With PET-OMAD-S (machine-learned potential), we obtain for cubic CsPbCl3 (Pm-3m) an atomic volume of 35.4 Å3/atom. In the lab, CsPbCl3 (Pm-3m) shows a volume of 35.22 Å³/atom (diffraction).